Compound & Symmetry & Case & Functional & Result & observed \\
\hline
NaZnAs & P4/nmm & - & DFT (PBEsol) & C33 67.71 GPa; C44 21.58 GPa; Voigt-Reuss-Hill Poisson ratio ν_VRH 0.266; polycrystalline P-wave velocity 4.047 km s⁻¹; polycrystalline shear wave velocity 2.286 km s⁻¹; Debye temperature derived from elastic moduli 279.0 K & - \\
KBa & Pm-3m & - & DFT (PBEsol) & bulk modulus K 7 GPa & - \\
antifluorite disodium oxide & - & -3% [001] uniaxial strain, lateral dimensions fixed & optB88-vdW & E_strain 4.653 meV/atom; σ (uniaxial, tension positive) -3.401 GPa & - \\
Ti3Ta3Al2 & R32 & - & DFT (PBEsol) & volumetric mass density 9.274 g cm⁻³; average distance from each atom to its closest neighbor 2.618 Å; lattice constant a 7.203 Å; c-axis length 8.851 Å; mean distance between the tantalum site and the 14 closest atoms 2.957 Å & - \\
Tl2NaRhF6 & Fm-3m & - & hybrid DFT (HSE06) & theoretical minimum direct band gap 3.976 eV & - \\
rock-salt potassium fluoride & - & - & DFT-LDA & V/N 17.2 Å3/atom & volume = 19.11 Å³/atom (diffraction) \\
InBPSb & R3m & - & DFT (PBEsol) & formation energy 0.12 eV atom⁻¹ & - \\
L10 PdAu & - & - & DFT-LDA & bulk modulus K 212 GPa & - \\
zinc-blende BeSe & F-43m & - & HSE06@PBE & theoretical electronic band gap 3.44 eV & band gap = 4.3 eV (adamantine, 300 K) \\
zirconium & Fm-3m & - & DFT (PBE) & V/N 23.2 Å3/atom & Zr (Im-3m): volume = 23.72 Å³/atom (diffraction) \\
IrCu2 & I4/mmm & - & PET-OMat-S (machine-learned potential) & C44 106.5 GPa; Voigt-Reuss-Hill Poisson ratio ν_VRH 0.345; polycrystalline P-wave velocity 4.568 km s⁻¹; polycrystalline shear wave velocity 2.219 km s⁻¹; Debye temperature derived from elastic moduli 316.9 K & - \\
zinc-blende boron monoarsenide & - & (001) plane strained biaxially by -2.4% & PET-OMat-S (machine-learned potential) & V/N 13.5 Å3/atom & unstrained BAs (F-43m): volume = 13.63 Å³/atom (diffraction) \\